Calculated properties

Q: What does PBE+D3 give for the (110) surface of thortveitite-type Mg2As2O7 [C2/m] (10.4 Å film)?
A: The IP is 7.3 eV.

Task: estimate the PBE+D3 result for a free-standing 2D crystal of 4H-gallium selenide (4 layers thick) (remark: doubtful).
Answer: IP 5.2 eV
Experiment gives GaSe (P-6m2) an ionisation energy of 5.4 eV (ultraviolet photoemission in ultrahigh vacuum).

Q: What does HSEsol give for a (11-20) film of InGaNAs (about 7 Å thick (on the ordered crystal's own axes)) (remark: doubtful: this k-mesh is coarse for a metal)?
A: The IP is 4.9 eV.

Task: estimate the PBEsol result for the (11-20) surface of KO3Br [R3m] (8.9 Å film).
Answer: IP 6.6 eV

Task: estimate the BLYP+D3 result for the ordered Ga0.2Al0.8Sb (11-20) surface [#160] (t_film = 8.7 Å).
Answer: IP 4.4 eV

Task: estimate the RPBE result for the lithium iodide (110) surface [#225] (t_film = 10.5 Å).
Answer: IP 5.7 eV
As measured, LiI (Fm-3m) has an ionisation energy of 7.3 eV (photoemission threshold).

Task: estimate the HSE06@PBE result for the polar orthorhombic zirconium dioxide (100) surface (t_film = 10.5 Å).
Answer: IP 8.5 eV

Q: What does PW91 give for the ordered Ge0.5Si0.5O2 (110) surface [#20] (t_film = 15.2 Å)?
A: The IP is 8.3 eV.

Task: estimate the rev-vdW-DF2 result for a free-standing 2D crystal of B2CSe [#160] (2 layers thick) (remark: doubtful).
Answer: IP 4.1 eV

Q: What does HSE06@PBE give for a free-standing 2D crystal of Bi3SbTe6 [#6] (2 layers thick) (remark: doubtful)?
A: The IP is 5.0 eV.

Task: estimate the rSCAN result for a free-standing 2D crystal of MoSTe (remark: doubtful).
Answer: IP 6.2 eV

Q: What does HSE06@PBE give for a (001)-cut slab of lead(II) sulfide (about 12 Å thick, with tin in place of the outermost lead)?
A: The IP is 4.8 eV.

Task: estimate the LDA result for a sheet of Pb4SSe2Te [Cm] (2 layers) (remark: doubtful).
Answer: IP 4.6 eV

Q: What does PBEsol give for a free-standing 2D crystal of Mo2WSeS5 (remark: doubtful)?
A: The IP is 5.6 eV.

Q: What does HSE06@PBE give for a free-standing 2D crystal of WSSe [#164] (3 layers thick) (remark: doubtful)?
A: The IP is 4.6 eV.

Q: What does PBE give for a free-standing 2D crystal of ordered WTe0.25Se1.75 (remark: doubtful)?
A: The IP is 4.9 eV.

Q: What does PBEsol give for a (11-20) slab of magnesium indium titanium nitride MgIn2TiN4 [#187] (t_film = 7.0 Å)?
A: The IP is 4.7 eV.

Task: estimate the LAK result for the wurtzite aluminum arsenide (10-10) surface [#186] (t_film = 13.9 Å).
Answer: IP 5.6 eV
In experiments on AlAs (F-43m), the ionisation energy is 6 eV.

Task: estimate the RPBE+D3 result for the Au4N3F3 (100) surface [#5] (t_film = 9.0 Å).
Answer: IP 5.4 eV

Task: estimate the PW91 result for the Cd3ZnSe2Te2 (010) surface [#8] (t_film = 6.6 Å).
Answer: IP 5.5 eV

Task: estimate the LAK result for the lutetium oxyfluoride (0001) surface [#166] (t_film = 6.2 Å).
Answer: IP 6.8 eV

Q: What does PBEsol give for a (010)-cut slab of lead telluride (about 8 Å thick, with selenium in place of the outermost tellurium)?
A: The IP is 4.8 eV.

Task: estimate the HSE06@PBE result for a (110)-cut slab of silica (about 12 Å thick, with sulfur in place of the outermost oxygen).
Answer: IP 8.0 eV

Q: What does HSE06@PBE give for a free-standing 2D crystal of ordered InSe0.5S0.5 [#164] (2 layers thick)?
A: The IP is 6.2 eV.

Q: What does BLYP give for the tantala (010) surface [#65] (t_film = 13.1 Å)?
A: The IP is 5.2 eV.

Q: What does PBE give for the lutetium tantalate (001) surface [#13] (t_film = 10.5 Å)?
A: The IP is 6.5 eV.

Task: estimate the PBE+D3(BJ) result for a free-standing 2D crystal of SnGeSb4Se8 [#8] (1 layer thick) (remark: doubtful).
Answer: IP 4.8 eV

Q: What does PBE give for a (100) slab of scandium gallium oxide ScGaO3 [#62] (t_film = 5.4 Å)?
A: The IP is 5.9 eV.

Task: estimate the revPBE+D3(BJ) result for the (10-10) surface of MgZnSe2 [R-3m] (4.4 Å film).
Answer: IP 4.3 eV

Task: estimate the HSE06@PBE result for the ordered CdSe0.5Te0.5 (11-20) surface [#160] (t_film = 8.9 Å).
Answer: IP 5.9 eV

Task: estimate the HSE06@PBE result for a free-standing 2D crystal of ordered Cd0.5Zn0.5Cl2 [#12] (1 layer thick).
Answer: IP 8.9 eV

Task: estimate the rVV10 result for a sheet of tetragonal BiOBr [P4/nmm] (3 layers).
Answer: IP 7.3 eV
In experiments on BiOBr (P4/nmm), the ionisation energy is 5.94 eV (as-prepared powder, UPS).